Compound & Space group & Case & Functional & Computed band gap E$_g$ [eV] & lab value \\
\hline
Sc$_4$Ir$_3$ & R$\bar{3}$m, no. 166 & - & rev-vdW-DF2 & 0.00 & - \\
tungsten(VI) dichloride dioxide & Cc, no. 9 & sheet, number of layers: 1 & HSE12s & 3.35 & bulk WO2Cl2 (Cc): band gap = 2.8 eV (UV-vis diffuse reflectance) \\
Ni$_2$CuAl$_4$ & I4/mmm, no. 139 & - & HSE06 hybrid DFT & 0.00 & - \\
Hf$_2$ZrSnS$_8$ & C2/m, no. 12 & - & HSE12 & 1.80 & - \\
LaPdAuIn (11$\bar{2}$0) surface & R3m, no. 160 & t$_{film}$ = 7.1 Å & HSE06 hybrid DFT & 0.00 & - \\
PtNiF2 & R-3m & (11-20) surface, 8.4 Å film & r2SCAN meta-GGA & 0.00 & - \\
In4GaTe5 & Immm & (010) surface, 6.1 Å film & r2SCAN meta-GGA & 0.00 & - \\
Co4Ni & Immm & (001) surface, 12.2 Å film & HSE06 hybrid DFT & 0.00 & - \\